Computed values

1. MgPt6Cu in Fm-3m: r²SCAN atomic volume 14.8 Å^3/atom
2. Cr47Ge16 in P-4m2, spin polarization neglected: r²SCAN atomic volume 11.9 Å^3/atom
3. Hf3SnC2 MAX phase: r²SCAN atomic volume 15.7 Å^3/atom
4. Rb2AgAsS4 in P-1: r²SCAN atomic volume 28.6 Å^3/atom
5. CdAsI in Cmcm: rev-vdW-DF2 atomic volume 34.1 Å^3/atom
6. HgZnPb2Sb4 in I-4: r2SCAN+rVV10 atomic volume 34.2 Å^3/atom
7. ScCd2 in Cmcm: r²SCAN atomic volume 21.6 Å^3/atom
8. Bi12GaO20 in I23: r²SCAN atomic volume 15.7 Å^3/atom
9. MgCdGe2P4 in I-4: r²SCAN atomic volume 22.2 Å^3/atom
10. HgZnSeS in R3m: r2SCAN+rVV10 atomic volume 23.9 Å^3/atom
11. Sc15GaTa16O64 in C2: r²SCAN atomic volume 11.6 Å^3/atom
12. LiPdBi in F-43m: r²SCAN atomic volume 21.1 Å^3/atom
13. ThPd5Au2 in I4/mmm: r²SCAN atomic volume 17.3 Å^3/atom
14. BeGeAsP in Cc: r2SCAN+rVV10 atomic volume 18.4 Å^3/atom
15. BaPtSi3 in I4mm: r²SCAN atomic volume 19.7 Å^3/atom
16. NiPd7 in Fm-3m: r²SCAN atomic volume 14.5 Å^3/atom
17. Ca8PbZn7O16 in Cm: r2SCANh atomic volume 12.4 Å^3/atom
18. Th2CN in R-3m: PBEsol atomic volume 17.9 Å^3/atom
19. CaZn2Sb2 in P-3m1: r²SCAN atomic volume 25.5 Å^3/atom; vs measured: volume = 25.50 Å³/atom (diffraction)
20. Ag2ZnSiO4 in Pc: r2SCAN+rVV10 atomic volume 12.8 Å^3/atom; vs measured: volume = 12.98 Å³/atom (diffraction)
21. α-selenium dioxide: r2SCAN+rVV10 atomic volume 14.5 Å^3/atom; vs measured: volume = 14.58 Å³/atom (139 K, diffraction)
22. SrTa2O6 in Pm-3: r2SCAN+rVV10 atomic volume 13.6 Å^3/atom; vs measured: SrTa2O6 (Pnma): volume = 13.12 Å³/atom (diffraction)
23. HoGaO3 in Pnma: r²SCAN atomic volume 10.8 Å^3/atom
24. SrCa2Ti2O7 in Cmc21: HSE06 atomic volume 12.2 Å^3/atom
25. BaAgP in P63/mmc: r2SCAN+rVV10 atomic volume 25.7 Å^3/atom; vs measured: volume = 25.76 Å³/atom (diffraction)
26. kesterite Na2ZnSnS4: r²SCAN atomic volume 24.5 Å^3/atom
27. Zn8Al15BO32 in R-3m: r2SCANh atomic volume 9.2 Å^3/atom
28. KAg2Te2 in I4/mmm: r2SCAN+rVV10 atomic volume 28.7 Å^3/atom
29. manganese disilicide (MnSi2) in P4/mmm: OFR2 atomic volume 12.8 Å^3/atom
30. Y3Al4 in Immm: r²SCAN atomic volume 23.1 Å^3/atom
31. thortveitite-type indium disilicate: r2SCANh atomic volume 11.9 Å^3/atom; vs measured: volume = 11.89 Å³/atom (300 K, diffraction)
32. K3GeTe3 in C2/c: r2SCAN+rVV10 atomic volume 36.7 Å^3/atom; vs measured: volume = 37.66 Å³/atom (diffraction)